Simulation summary

WMo2S4Te2 (space group No. 8), free-standing 2D crystal, thickness of 2 layers / PET-OMat-S+D3(BJ) (machine-learned potential) / cleavage energy: 0.58 J/m²
SrH4N2 (space group No. 141) / HSE / volume: 11.9 Å³ per atom [measured: volume 11.58 Å³/atom (diffraction)]
Rb2Cu2TiS4 (space group P42/mcm), In substituting for Ti, 1 in 4 / GGA-PBEsol (remark: doubtful) / net spin moment of the cell: 0.405 μB / largest spin moment on one atom: 0.044 μB
Hf2Co2In (space group No. 127) / PET-OMat-S (machine-learned potential) / lowest optical phonon at the zone centre (negative if imaginary): 55.69 cm⁻¹
CsLiPbSe2 (space group No. 12), (100) surface, 7.6 Å slab / GGA-PBEsol / surface energy: 0.07 J/m²
MgZr2Al (space group No. 123), neutral Al-site vacancy (V_Al), 36-atom host supercell / LDA / density of states within about 0.4 eV of the Fermi level: 0.851 states/eV per atom
WCo5Pt6 (space group Cmmm), (010) surface, 17.0 Å film / r²SCAN+rVV10 / net moment: 0.86 μB per atom
TiNb7 (space group No. 139), Cr-for-Nb substitution (Cr_Nb) (site 2 of 3), 1/28 substitution / GGA-PBEsol / density of states within about 0.4 eV of the Fermi level: 1.462 states/eV per atom